DFT results

Compound & Symmetry & expt. & Functional & Remark & Result \\
\hline
monoclinic BiAuS$_{2}$ & P2$_{1}$/m & - & hybrid DFT (HSE06) & - & calculated least direct gap 1.82 eV; calculated band gap with spin-orbit coupling 1.25 eV \\
Ba2CdS3 & Pnma & - & hybrid DFT (HSE06) & - & calculated least direct gap 3.16 eV \\
tetragonal ordered Hg$_{0.75}$Cd$_{0.25}$S & I-42m & - & HSE06+D3 & - & calculated least direct gap 0.86 eV; calculated band gap with spin-orbit coupling 0.83 eV; density 7.05 g/cm³; energy above competing phases 8 meV/atom \\
AgZn3GaS5 & C2221 & - & hybrid DFT (HSE06) & - & calculated least direct gap 2.52 eV \\
rhombohedral AlGeTe & R-3m & - & hybrid DFT (HSE06) & - & calculated least direct gap 1.31 eV; calculated band gap with spin-orbit coupling 1.24 eV \\
orthorhombic LaMgI$_{5}$ & Cmcm & - & hybrid DFT (HSE06) & - & calculated least direct gap 2.77 eV \\
rhombohedral Cs$_{4}$CaF$_{6}$ & R-3c & - & hybrid DFT (HSE06) & - & calculated least direct gap 7.63 eV \\
monoclinic KNH$_{2}$ & P2$_{1}$/m & - & hybrid DFT (HSE06) & - & calculated least direct gap 3.68 eV \\
triclinic Y$_{11}$OsF$_{36}$ & P1 & - & hybrid DFT (HSE06) & - & calculated least direct gap 3.89 eV \\
tetragonal V$_{2}$WO$_{6}$ & P4$_{2}$/mnm & density 6560 kg/m³ & hybrid DFT (HSE06) & - & calculated least direct gap 2.26 eV; density 6.66 g/cm³; energy above competing phases -22 meV/atom \\
α-GaAsO$_{4}$ & - & density 4.2 g/cm³ (hexagonal, calculated from X-ray cell) & hybrid DFT (HSE06) & - & calculated least direct gap 5.54 eV; calculated band gap with spin-orbit coupling 5.44 eV; density 4.03 g/cm³; energy above competing phases -87 meV/atom \\
Cu2HgSnTe2Se2 & #5 & - & hybrid DFT (HSE06) & - & calculated least direct gap 0.37 eV \\
trigonal Ge$_{2}$As$_{2}$Se$_{5}$ & P-3m1 & - & hybrid DFT (HSE06) & - & calculated least direct gap 0.74 eV \\
orthorhombic ZrGeTe$_{4}$ & Cmc2$_{1}$ & band gap 0.5 eV (photoresponse onset) & hybrid DFT (HSE06) & - & calculated least direct gap 0.91 eV; calculated band gap with spin-orbit coupling 0.67 eV \\
LiErO2 & P21/c & - & hybrid DFT (HSE06) & 4f levels left out & calculated least direct gap 5.80 eV \\
AgGaSeS & Cc & AgGaSeS (alloy, I-42d): band gap 2.33 eV (nanostructure, UV-vis absorption edge extrapolation) & r²SCAN+rVV10 & - & calculated least direct gap 1.21 eV \\
rhombohedral BaSb$_{2}$B$_{2}$O$_{7}$ & R32 & - & hybrid DFT (HSE06) & - & calculated least direct gap 4.08 eV; calculated band gap with spin-orbit coupling 3.54 eV \\
monoclinic Rb$_{2}$Zn$_{3}$F$_{8}$ & C2/m & - & hybrid DFT (HSE06) & - & calculated least direct gap 6.79 eV \\
rhombohedral InPF$_{6}$ & R-3m & - & hybrid DFT (HSE06) & - & calculated least direct gap 6.01 eV \\
tetragonal Zn$_{4}$MnIn$_{2}$Te$_{8}$ & I-4m2 & - & hybrid DFT (HSE06) & - & calculated least direct gap 1.47 eV \\
triclinic K$_{2}$Nb$_{3}$F$_{9}$ & P-1 & - & hybrid DFT (HSE06) & - & calculated least direct gap 2.25 eV \\
trigonal AgScSe$_{2}$ & P-3m1 & - & hybrid DFT (HSE06) & - & calculated least direct gap 2.13 eV \\
trigonal PtSeS & P3m1 & - & hybrid DFT (HSE06) & - & calculated least direct gap 1.23 eV \\
cubic Sc$_{3}$TaO$_{6}$ & Ia-3 & - & DFT (r2SCAN) & - & calculated least direct gap 0.51 eV \\